Calculated properties

Task: estimate the MACE-MPA-0 (machine-learned potential) result for PbGaGeH (P3m1, trigonal) (remark: doubtful: it relaxed to a cell whose proportions differ from the given one's by over 8%).
Answer: second-order elastic constant C44 16.57 GPa, νH 0.316, vL (polycrystal) 2.368 km/s, transverse acoustic velocity vT in polycrystalline form 1.228 km/s and elastic-constant Debye temperature TD 150.1 K

Q: What does PET-OMAD-S (machine-learned potential) give for HfSiC2 (P63mc)?
A: The second-order elastic constant C44 is 28.70 GPa, the νH is 0.347, the vL (polycrystal) is 5.722 km/s, the transverse acoustic velocity vT in polycrystalline form is 2.769 km/s and the elastic-constant Debye temperature TD is 393.4 K.

Task: estimate the LDA result for hexagonal diamond Sn (P63/mmc, hexagonal).
Answer: second-order elastic constant C44 19.73 GPa, νH 0.276, empirical Vickers hardness estimate 3.680 GPa, vL (polycrystal) 3.696 km/s, transverse acoustic velocity vT in polycrystalline form 2.056 km/s and elastic-constant Debye temperature TD 210.0 K
Experiment gives Sn (I41/amd) a transverse speed of sound of 1.67 km/s (298 K). Experiment gives Sn (body-centred tetragonal, I41/amd) a Knoop hardness of 7 kgf/mm². Experiment gives Sn (phase not stated) a longitudinal speed of sound of 3.32 km/s (bulk (plate) velocity) and a Debye temperature of 195 K (calorimetric, low temperature). Experiment gives Sn (tetragonal, I41/amd) a Poisson's ratio of 0.33 (298 K).

Task: estimate the PET-OMAD-S (machine-learned potential) result for Sr2Hg4CdTl (R-3m, rhombohedral).
Answer: second-order elastic constant C44 7.18 GPa

Task: estimate the PET-OMat-S (machine-learned potential) result for AuIn2 (P-3m1) (remark: doubtful: it relaxed to a cell whose proportions differ from the given one's by over 8%).
Answer: second-order elastic constant C44 9.57 GPa, νH 0.416, vL (polycrystal) 2.269 km/s, transverse acoustic velocity vT in polycrystalline form 0.859 km/s and elastic-constant Debye temperature TD 99.00 K
In experiments on AuIn2 (CaF2 type, Fm-3m), the Debye temperature is 187 K (calorimetric, from 1.4-4.2 K heat capacity, low-temperature calorimetry).

Task: estimate the GFN1-xTB (tight binding) result for ordered GaP0.5As0.5 (P3m1, trigonal) (at the lattice parameters of In2PAs).
Answer: second-order elastic constant C44 23.49 GPa, νH 0.142, vL (polycrystal) 4.093 km/s, transverse acoustic velocity vT in polycrystalline form 2.644 km/s and elastic-constant Debye temperature TD 287.1 K

Task: estimate the MACE-MPA-0+D3(BJ) (machine-learned potential) result for GaAlS3 (R32, rhombohedral).
Answer: second-order elastic constant C44 28.42 GPa, νH 0.337, vL (polycrystal) 6.396 km/s, transverse acoustic velocity vT in polycrystalline form 3.174 km/s and elastic-constant Debye temperature TD 407.4 K

Q: What does SevenNet-l3i5 (machine-learned potential) give for La2HgSnO6 (R-3, rhombohedral)?
A: The second-order elastic constant C44 is 13.71 GPa, the νH is 0.406, the vL (polycrystal) is 3.847 km/s, the transverse acoustic velocity vT in polycrystalline form is 1.531 km/s and the elastic-constant Debye temperature TD is 206.0 K.

Task: estimate the PET-OMAD-S+D3(BJ) (machine-learned potential) result for CdHgSSe (P3m1, trigonal).
Answer: second-order elastic constant C44 9.22 GPa, νH 0.409, vL (polycrystal) 3.337 km/s, transverse acoustic velocity vT in polycrystalline form 1.310 km/s and elastic-constant Debye temperature TD 149.5 K

Q: What does PBE give for body-centered cubic Li?
A: The second-order elastic constant C44 is 10.97 GPa and the νH is 0.361.
Experiment gives it a C44 of 8.78 GPa (bcc, single crystal, 298 K) and a Poisson's ratio of 0.36 (bcc).

Q: What does SevenNet-l3i5 (machine-learned potential) give for Cr6PSb5 (R32, rhombohedral)?
A: The second-order elastic constant C44 is 53.71 GPa.

Task: estimate the SevenNet-l3i5 (machine-learned potential) result for ScAlSe3 (P63/mmc, hexagonal).
Answer: second-order elastic constant C44 35.31 GPa

Task: estimate the PET-OMAD-S (machine-learned potential) result for Ti3V2N5 (R-3m, rhombohedral).
Answer: second-order elastic constant C44 194.2 GPa, νH 0.267, vL (polycrystal) 8.989 km/s, transverse acoustic velocity vT in polycrystalline form 5.066 km/s and elastic-constant Debye temperature TD 808.3 K

Q: What does PBEsol give for LuPd3 (Pm-3m)?
A: The second-order elastic constant C44 is 89.14 GPa, the νH is 0.314, the vL (polycrystal) is 4.423 km/s, the transverse acoustic velocity vT in polycrystalline form is 2.305 km/s and the elastic-constant Debye temperature TD is 303.0 K.

Task: estimate the PBE result for Na (Im-3m).
Answer: second-order elastic constant C44 6.10 GPa and νH 0.341
Experimentally, Na (Im-3m) has a C44 of 4.2 GPa (bcc) and a Poisson's ratio of 0.32 (polycrystal).

Q: What does Stillinger-Weber (force field) give for ZnHg4S5 (I-4m2)?
A: The second-order elastic constant C44 is 21.62 GPa, the νH is 0.362, the vL (polycrystal) is 3.767 km/s, the transverse acoustic velocity vT in polycrystalline form is 1.750 km/s and the elastic-constant Debye temperature TD is 203.5 K.

Task: estimate the PET-OMat-S (machine-learned potential) result for AlGa2N3 (P3m1, trigonal).
Answer: second-order elastic constant C44 98.67 GPa, νH 0.235, empirical Vickers hardness estimate 17.04 GPa, vL (polycrystal) 8.017 km/s, transverse acoustic velocity vT in polycrystalline form 4.719 km/s and elastic-constant Debye temperature TD 692.2 K

Task: estimate the PET-OMat-S (machine-learned potential) result for IrPt3Al6 (P3m1).
Answer: second-order elastic constant C44 78.34 GPa

Task: estimate the rigid-ion Morse (force field) result for Sr3Ti2SnO9 (P4/mmm).
Answer: second-order elastic constant C44 110.4 GPa, νH 0.254, vL (polycrystal) 7.291 km/s, transverse acoustic velocity vT in polycrystalline form 4.186 km/s and elastic-constant Debye temperature TD 595.7 K

Q: What does PET-MAD-S 1.6 (machine-learned potential) give for K2CdZnP2 (P-6m2, hexagonal)?
A: The second-order elastic constant C44 is 17.54 GPa, the νH is 0.227, the vL (polycrystal) is 4.659 km/s, the transverse acoustic velocity vT in polycrystalline form is 2.768 km/s and the elastic-constant Debye temperature TD is 307.9 K.

Task: estimate the PET-OMat-S (machine-learned potential) result for Li2FeCoP2 (P-4m2, tetragonal).
Answer: second-order elastic constant C44 34.04 GPa

Q: What does PET-OMat-S (machine-learned potential) give for Hf3Si3N8 (P-6)?
A: The second-order elastic constant C44 is 37.20 GPa, the νH is 0.370, the vL (polycrystal) is 5.764 km/s, the transverse acoustic velocity vT in polycrystalline form is 2.618 km/s and the elastic-constant Debye temperature TD is 367.5 K.

Task: estimate the PET-OMat-S (machine-learned potential) result for Pd2InSn (P4/mmm, tetragonal).
Answer: second-order elastic constant C44 22.43 GPa, νH 0.415, vL (polycrystal) 3.526 km/s, transverse acoustic velocity vT in polycrystalline form 1.346 km/s and elastic-constant Debye temperature TD 171.7 K

Q: What does rSCAN give for ordered AlSb0.25As0.75 (P-43m, cubic)?
A: The second-order elastic constant C44 is 52.89 GPa, the νH is 0.252, the empirical Vickers hardness estimate is 6.240 GPa, the vL (polycrystal) is 5.683 km/s, the transverse acoustic velocity vT in polycrystalline form is 3.272 km/s and the elastic-constant Debye temperature TD is 372.8 K.

Task: estimate the MACE-MPA-0 (machine-learned potential) result for Hg3SeTe2 (I-4m2, tetragonal) (at the lattice parameters of Cd3SeTe2).
Answer: second-order elastic constant C44 20.20 GPa, νH 0.345, vL (polycrystal) 2.754 km/s, transverse acoustic velocity vT in polycrystalline form 1.340 km/s and elastic-constant Debye temperature TD 137.7 K

Task: estimate the SevenNet-0+D3(BJ) (machine-learned potential) result for HgZn2O3 (R3, rhombohedral).
Answer: second-order elastic constant C44 20.97 GPa

Q: What does PET-OMAD-S (machine-learned potential) give for ordered In0.8Ga0.2P (I-4m2, tetragonal)?
A: The second-order elastic constant C44 is 43.85 GPa, the νH is 0.292, the empirical Vickers hardness estimate is 4.923 GPa, the vL (polycrystal) is 4.875 km/s, the transverse acoustic velocity vT in polycrystalline form is 2.641 km/s and the elastic-constant Debye temperature TD is 303.0 K.

Task: estimate the GFN1-xTB (tight binding) result for SnSi5 (I-4m2, tetragonal).
Answer: second-order elastic constant C44 42.13 GPa

Task: estimate the PET-OMat-S (machine-learned potential) result for Ni4ZnAl3 (P4/mmm, tetragonal).
Answer: second-order elastic constant C44 113.9 GPa

Task: estimate the SevenNet-l3i5 (machine-learned potential) result for InGa2SbAs2 (P3m1, trigonal).
Answer: second-order elastic constant C44 19.63 GPa, νH 0.292, empirical Vickers hardness estimate 3.231 GPa, vL (polycrystal) 3.716 km/s, transverse acoustic velocity vT in polycrystalline form 2.015 km/s and elastic-constant Debye temperature TD 221.4 K

Q: What does PET-OMat-S (machine-learned potential) give for LaCoPdSi2 (I-4m2, tetragonal)?
A: The second-order elastic constant C44 is 79.86 GPa.

Task: estimate the PBEsol result for Co4N (Pm-3m).
Answer: second-order elastic constant C44 90.84 GPa, largest on-site spin moment 1.932 μ_B, νH 0.306, vL (polycrystal) 6.945 km/s, transverse acoustic velocity vT in polycrystalline form 3.674 km/s and elastic-constant Debye temperature TD 569.7 K
As measured, Co4N (Pm-3m) has an ordered moment of 1.43 μB (film, for Co, 300 K, XMCD).